DFT results

When Mg₂SnTe₄ (space group I-42m) is calculated with SevenNet-l3i5+D3(BJ) (machine-learned potential) (remark: doubtful: it relaxed to a cell whose proportions differ from the given one's by over 8%), the V/N is 33.3 Å^3/atom.
When Hf2Zr7C6 (space group P1) is calculated with GGA-PBEsol, the V/N is 15.1 Å^3/atom.
We ran LDA on VCu (space group Pm-3m) and found that its V/N is 12.1 Å^3/atom.
When xenon (space group Im-3m) is calculated with HSE06+D3, the V/N is 72.6 Å^3/atom.
When CoNi₄Ru₂Al₄ (space group P3m1) is calculated with PET-OMat-S (machine-learned potential), the V/N is 13.0 Å^3/atom.
We ran HSE06+D3 on C₂H₁₀BN (space group P2₁/c) (3 GPa) and found that its V/N is 6.7 Å^3/atom.
We ran PET-OMat-S (machine-learned potential) on Ru₂NiSn₃ (space group Cmmm) and found that its V/N is 19.2 Å^3/atom.
We ran GGA-PBEsol on Hf5Fe4Au (space group P4/mmm) and found that its V/N is 15.7 Å^3/atom.
When YCo₂In (space group P6₃/mmc) is calculated with r²SCAN, the V/N is 18.0 Å^3/atom.
When Cu2WSe5 (space group C2/m) is calculated with GGA-PBEsol, the V/N is 23.5 Å^3/atom.
When KCdCO₃F (space group P-6m2) is calculated with r²SCAN+D4, the V/N is 13.9 Å^3/atom. Experimentally, it has a volume of 14.44 Å³/atom (293 K, diffraction).
When TaWAs₂ (space group Imm2) is calculated with r²SCAN, the V/N is 16.7 Å^3/atom.
When Ta₄RhNi (space group I422) is calculated with r²SCAN, the V/N is 16.2 Å^3/atom.
When titanium triselenide (space group Cmcm) is calculated with vdW-DF3-opt1, the V/N is 21.1 Å^3/atom.
We ran HSE on Rb4ZnCdGeSn (space group Cm) and found that its V/N is 39.5 Å^3/atom.
When La₄Y₂Ge₃Se₃ (space group P-1) is calculated with GGA-PBEsol, the V/N is 27.1 Å^3/atom.
We ran vdW-DF on Sb (space group C2/m) and found that its V/N is 36.5 Å^3/atom. As measured, Sb (R-3m) has a volume of 29.96 Å³/atom (4 K, diffraction).
When Ti₄W₅ (space group P-3m1) (biaxially strained by -1% in the (10-10) plane) is calculated with HSE03, the V/N is 15.8 Å^3/atom.
We ran GFN1-xTB (tight binding) on Bi₆Se₄S₂Te₃ (space group P-1) and found that its V/N is 26.5 Å^3/atom.
We ran N12 on pyrite platinum pernitride and found that its V/N is 9.2 Å^3/atom.
When S (space group P3221) (at 1.5 GPa) is calculated with MACE-MPA-0+D3(BJ) (machine-learned potential), the V/N is 23.2 Å^3/atom. In experiments on S (Fddd) at ambient pressure, the volume is 25.32 Å³/atom (diffraction).
We ran GGA-PBEsol on Ir₂Pt₃Ni₂ (space group R3m) and found that its V/N is 13.6 Å^3/atom.
When La2Zr2O7 (space group Fd-3m) (at 6 GPa) is calculated with r²SCAN+SOC, the V/N is 13.9 Å^3/atom. In experiments on La2Zr2O7 (Fd-3m) at ambient pressure, the volume is 14.35 Å³/atom (diffraction).
When GdFeO3-type lanthanum titanium trioxide ([001] axis strained uniaxially by +0.8%) is calculated with GGA-PBEsol, the V/N is 12.1 Å^3/atom. Experiment gives unstrained LaTiO3 (Pnma) a volume of 12.52 Å³/atom (diffraction).
We ran LDA on La₂InO₂ (space group I4/mmm) (remark: doubtful: it relaxed to a cell whose proportions differ from the given one's by over 8%) and found that its V/N is 22.2 Å^3/atom.
When Mn₂Pd₃Ni₃ (space group Pmmm) is calculated with HISS (remark: doubtful: it relaxed to a cell whose proportions differ from the given one's by over 8%), the V/N is 14.2 Å^3/atom.
When CrIr₇ (space group Fm-3m) is calculated with r²SCAN (remark: doubtful), the V/N is 14.1 Å^3/atom.
When Ag2BiF8 (space group C2/m) is calculated with rev-vdW-DF2, the V/N is 15.6 Å^3/atom.
We ran GGA-PBEsol on CdAsP (space group I2₁2₁2₁) and found that its V/N is 23.1 Å^3/atom.
When Mo₃Pt₂Cu₃ (space group R32) is calculated with MS1, the V/N is 14.3 Å^3/atom.
When ScFeGe (space group I4/mmm) (antiferromagnetic order between adjacent (001) planes) is calculated with GGA-PBEsol, the V/N is 15.7 Å^3/atom.
We ran r²SCAN on NbRu₂Ni₃Al₄ (space group P4mm) and found that its V/N is 13.0 Å^3/atom.